PBE+D3(BJ) run on In4GaAlP6 (indium gallium aluminum phosphide) (Cm, #8), +3.38% shear strain between [001] and [010] finished: calculated energy band gap = 0.95 eV
DFT-HSE06 run on RbBiTe2 (rubidium bismuth telluride) (P6_3/mmc, #194) finished: calculated energy band gap = 1.53 eV
GW (G0W0 from LDA) run on CdI2-type hafnium diselenide finished: calculated energy band gap = 0.77 eV [measured: band gap 1.1 eV]
PBE0@PBE run on Ga5AlN6 (gallium aluminum nitride) (P3m1, #156), -1% uniaxial strain along [11-20] finished: calculated energy band gap = 4.12 eV
DFT (LDA) run on MgCaAl4O8 (magnesium calcium aluminum oxide) (F-43m, #216) finished: calculated energy band gap = 4.43 eV
PBE0@PBE run on MgZn2O3 (Cmc21), Cmc21 order with 33% unlike pairs finished: calculated energy band gap = 3.81 eV [measured: MgZn2O3 (alloy, P63mc): band gap 3.99 eV (film, optical transmission)]
DFT-PBEsol run on ordered CdS0.5Se0.5 (R-3m, #166), -0.8% biaxial strain in the (0001) plane finished: calculated energy band gap = 0.00 eV
DFT-PBE run on Cd2YNbO6 (cadmium yttrium niobium oxide) (Fm-3m, #225) finished: calculated energy band gap = 0.00 eV